Calculated properties

* AgAl3As2Se2 [No. 115]: DFT-LDA mean electron mass 0.12 m_e
* Ti2S [P63/mmc]: PET-OMAD-S (machine-learned potential) energy of formation -1.09 eV/atom
* BrCl2CsHg [No. 11]: GGA-PBEsol mean electron mass 0.66 m_e
* AlGaN5Y3 [No. 160]: r2SCAN meta-GGA energy of formation -1.25 eV/atom
* ordered CdCl1.5Br0.5 [No. 25]: HSE06+D3(BJ) volume 25.8 Å³/atom
* GaP (gallium monophosphide) [No. 107]: SCAN volume 17.9 Å³/atom; vs experiment: GaP (F-43m): volume 20.24 Å³/atom (diffraction)
* AlNb2 [No. 139]: r2SCAN meta-GGA (remark: without LO-TO splitting) top optical phonon 306 cm-1
* La2GaAl2Ge [P-6m2]: r2SCAN meta-GGA energy of formation -0.75 eV/atom
* BaI6K2Sr [No. 146], (0001) in-plane biaxial strain of -1%: HSE06+BSE refractive index at 589 nm with excitons 2.001
* Al2Se5 [No. 87]: GGA-PBEsol calculated smallest direct gap 1.860 eV
* Ge3Si11 [No. 119]: PET-OMat-S (machine-learned potential) elastic constant C44 69.23 GPa, Poisson's ratio (Hill average) 0.212, Vickers hardness (empirical estimate) 8.696 GPa, longitudinal speed of sound in a polycrystal 7.284 km/s, transverse speed of sound in a polycrystal 4.402 km/s, elastic Debye temperature 524.9 K
* RbPtO6Br [P312]: GGA-PBEsol volume 15.6 Å³/atom